Computed values

Ti6SeS5 (space group P-6m2, No. 187) by GGA-PBE (remark: doubtful: it includes the strain energy of another functional's geometry) -> E_f -1.36 eV/atom
C5Si7 (space group Cm, No. 8) by RPBE (remark: doubtful: it includes the strain energy of another functional's geometry) -> E_f 0.48 eV/atom
germanium selenide (space group P63mc, No. 186) by r2SCAN meta-GGA (remark: doubtful: it includes the strain energy of another functional's geometry) -> E_f -0.02 eV/atom [measured: GeSe (Pnma): formation enthalpy -50.3 kJ/mol (298.15 K)]
BaSrZr2S6 (space group P-6m2, No. 187) by GGA-PBE -> E_f -1.70 eV/atom
Mg2Zn2Se3Te (space group P3m1, No. 156) by DFT-LDA (remark: doubtful: it includes the strain energy of another functional's geometry) -> E_f -0.75 eV/atom
Ag3Cu3Al2 (space group Pmm2, No. 25) by PET-OMat-S (machine-learned potential) -> E_f -0.06 eV/atom
BaCaTi2O6 (space group P4/mmm, No. 123) by GGA-PBE -> E_f -3.08 eV/atom
B3AlAs2Bi2 (space group Cm, No. 8) by DFT-LDA (remark: doubtful: it includes the strain energy of another functional's geometry) -> E_f 0.46 eV/atom
Cd3PbSe4 (space group Amm2, No. 38) by GGA-PBEsol -> E_f -0.45 eV/atom
Mn2NF (space group R-3m, No. 166) by GGA-PBE (remark: not the ground state) -> E_f -0.69 eV/atom
MnFeCo6 (space group P4/mmm) by optB86b-vdW (remark: doubtful: it includes the strain energy of another functional's geometry) -> E_f 0.05 eV/atom
Sn5MgS6 (space group P4mm, No. 99) by DFT-LDA -> E_f -0.48 eV/atom
LaYSc2O6 (space group P-3m1, No. 164) by MS2 (remark: doubtful: it includes the strain energy of another functional's geometry) -> E_f -3.57 eV/atom
Y2PdZnSn4 (space group P4/mmm) by GGA-PBE (remark: doubtful: it includes the strain energy of another functional's geometry) -> E_f -0.51 eV/atom
ordered Hf0.25Zr0.75N (space group P-3m1, No. 164), P-3m1 ordered phase, 12% dissimilar pairs by r2SCAN meta-GGA -> E_f -1.95 eV/atom
Mn2FeNbO6 (space group R3) by r²SCAN+rVV10 (remark: not the ground state; doubtful: it includes the strain energy of another functional's geometry) -> E_f -2.12 eV/atom
TiMn2 Laves phase by GGA-PBEsol -> E_f -0.33 eV/atom [measured: formation enthalpy -87 kJ/mol, or -0.3 eV per atom (give or take 0.023, at 298 K, by drop calorimetry)]
NiGeAs (space group F-43m, No. 216) by DFT-LDA -> E_f -0.18 eV/atom
half-Heusler TaFeSb by PET-OMat-S (machine-learned potential) -> E_f -0.28 eV/atom
ZrCu5 (space group F-43m, No. 216) by GGA-PBEsol -> E_f -0.13 eV/atom
MgAgCu (space group Imma, No. 74) by GGA-PBEsol (remark: doubtful: it includes the strain energy of another functional's geometry) -> E_f -0.09 eV/atom
InGa2As2P (space group P3m1, No. 156) by GGA-PBE -> E_f -0.31 eV/atom
MgBi2HfO6 (space group R3, No. 146) by MACE-MPA-0 (machine-learned potential) -> E_f -2.35 eV/atom
ordered GeSe0.5Te0.5 (space group R-3m, No. 166) by GGA-PBE -> E_f -0.13 eV/atom